First-principles data

formula; symmetry; system; functional; remark; result; measured
tetragonal GeSn2Zn3O6; #99; pressure: 1 GPa; rev-vdW-DF2; -; hole effective mass (harmonic mean over directions) 0.875 m0; -
monoclinic C4Te6; #14; -; HSE06+D3(BJ); doubtful; hole effective mass (harmonic mean over directions) 1.146 m0; -
zincblende MgTe; -; pressure: 3 GPa; BLYP; -; hole effective mass (harmonic mean over directions) 0.437 m0; -
tetragonal CsPbBr3; #127; [001] axis strained uniaxially by -2%; DFT (LDA); -; hole effective mass (harmonic mean over directions) 0.208 m0; unstrained CsPbBr3 (Pnma): hole mass 0.24 m_e (single crystal, angle-resolved photoelectron spectroscopy)
tetragonal C4H12Cl2CoN20; #104; pressure: 16 GPa; TASK; doubtful; hole effective mass (harmonic mean over directions) 1.049 m0; -
rhombohedral LiLa2FeO6; #148; -2% biaxial strain parallel to (11-20); DFT-r2SCAN; "not the ground state; doubtful"; hole effective mass (harmonic mean over directions) 1.259 m0; -
monoclinic LiH3O2; #12; +0.75% biaxial strain parallel to (001); r2SCAN+D3(BJ); doubtful; hole effective mass (harmonic mean over directions) 3.237 m0; -
tetragonal CsRbK2Sr4Bi4; #107; -; WC; -; "hole effective mass (harmonic mean over directions) 0.728 m0; median optical excitation energy 2.863 eV"; -